compound  symmetry  system  theory  remark  volume [Å³ per atom]  observed
Ru2Ga3  I4/mmm  +0.75% uniaxial strain along [100]  HISS  -  14  -
NiCu4  I4/m  +2.4% biaxial strain in the (001) plane  EAM (force field)  -  12  -
AsP3Te6  Pm  -  HSE06+D3(BJ)  doubtful: the cells may differ in a second way, such as a distortion that only some of them made, so their differences needn't come from the stated change  25  -
RhIr2Al4  R-3m  -  r2SCAN  -  15  -
NbRuIrCo  Pmmm  -  vdW-DF-C09  -  14  -
Sn2PbSi5  Cm  -  HSE06  -  26  -
hcp silver  P63/mmc  (11-20) plane strained biaxially by +1%  HSE06  -  18  unstrained Ag (P63/mmc): volume 17.81 Å³/atom (diffraction)
sodium nitride  Pm-3m  -  HSE06  -  26  volume 26.37 Å³/atom (293 K, diffraction)
zinc-blende boron arsenide  -  -  PBEsol0  -  13  volume 13.63 Å³/atom (diffraction)
GaAlWO6  P-31c  -  r2SCAN  -  10  -
Ga3AlP2Sb2  R3m  -  LDA  -  24  -
Ca2MgO3  Immm  at 3 GPa  vdW-DF-cx  -  12  -
Zr2Au  I4/mcm  -  PET-OMat-S (machine-learned potential)  -  21  Zr2Au (I4/mmm): volume 20.52 Å³/atom (diffraction)
Cs2Rb2K3NaS4  Fmm2  -  PBEsol  -  33  -
In4AlPAs4  Imm2  -  CHGNet 0.3.0 (machine-learned potential)  -  28  -
BaZnGaSi2  I-4m2  -  r2SCAN  -  21  -
Nb5Cr  Cmmm  at 10 GPa  HISS  -  16  -
Rb5CuSbAs  R3m  -  HSE06  -  38  -
Ti2Ag5Au  Cmmm  -  SevenNet-l3i5 (machine-learned potential)  -  18  -
AgCdAsS4  I-4  -  AM05  -  23  -
In4AlPSb4  R3m  -  HISS  -  31  -
K2HSeI  P21/m  -  r2SCAN+D3(BJ)-ATM  -  32  -
Mg2Cd2HgTe5  Imm2  -  r2SCAN  -  35  -
TiMo3S4Te4  P3m1  [11-20] axis strained uniaxially by -0.5%  HSE06+D3(BJ)  -  20  -